Simulation summary

| formula | space group | case | method | remark | result | experimental value |
|---|---|---|---|---|---|---|
| tetragonal Sr₄BaS₅ | I4/mmm | - | r²SCAN | - | harmonic average of the effective mass of holes over crystal directions 0.581 m₀ | - |
| rhombohedral ScSb₃S₆ | R3̄ | - | LDA | - | atomic volume 24 Å³/atom | - |
| hexagonal MnGa₂In₆ | P6̄2m | - | MACE-MPA-0 (machine-learned potential) | doubtful: it relaxed to a cell whose proportions differ from the given one's by over 8%; without LO-TO splitting | highest-frequency Γ mode without LO–TO splitting 137 1/cm | - |
| orthorhombic Ca₂CO₄ | Pnma | at the lattice parameters of Ca₂SiO₄ | PBEsol | without LO-TO splitting | highest-frequency Γ mode without LO–TO splitting 963 1/cm | - |
| orthorhombic MgLuAlO₄ | Imma | - | PBEsol | without LO-TO splitting | highest-frequency Γ mode without LO–TO splitting 656 1/cm | - |
| tetragonal KRb₂CuO₂ | I4/mmm | - | HSE06 | doubtful | harmonic average of the effective mass of holes over crystal directions 2.463 m₀ | - |
| trigonal Sn₂PtSe₆ | P3̄1m | biaxially strained by -0.75% in the (0001) plane | DD-RSH-CAM | - | calculated band-gap energy 1.6 eV | - |
| tetragonal ScGa₆AlN₈ | P4̄2m | - | HISS+SOC | - | calculated Eg^dir 4.479 eV | - |
| tetragonal Fr₂AsCl₅ | I4mm | - | LDA+SOC | doubtful: it includes the strain energy of another functional's geometry | formation energy from the elements -1.5 eV per atom | - |
| cubic MgPtPdSn | F4̄3m | - | SCAN+rVV10 | - | density of electronic states g(E) within roughly 0.2 eV on either side of the Fermi level 0.335 states/eV per atom; ⟨vF⟩ 9.895 10⁵ m/s | - |
| tetragonal AlBP₂ | P4̄m2 | - | PBEsol | - | calculated band-gap energy 0.4 eV | - |
| BaPtGa2 | R-3m | - | PBEsol | - | formation energy from the elements -0.7 eV per atom | - |
| rhombohedral BaCa₂SeO₆ | R3̄ | biaxially strained by -2% in the (0001) plane | r²SCAN | - | atomic volume 14 Å³/atom | - |
| zinc oxide | - | +4.5% shear deformation between [11̄00] and [112̄0] | PET-OMat-S (machine-learned potential) | without LO-TO splitting | highest-frequency Γ mode without LO–TO splitting 513 1/cm | unstrained ZnO (P63mc): highest zone-centre phonon 551.7 cm⁻¹ (single crystal, 10 K, inelastic neutron scattering) |
| tetragonal barium selenate | I4₁/amd | - | r²SCAN | without LO-TO splitting | highest-frequency Γ mode without LO–TO splitting 867 1/cm | - |
| rhombohedral TaMoCN | R3m | at the lattice parameters of TaNbCN | r²SCAN | - | average nearest-neighbor distance 2.146 Å; avg. NN distance at the Mo site (6 neighbors) 2.273 Å | - |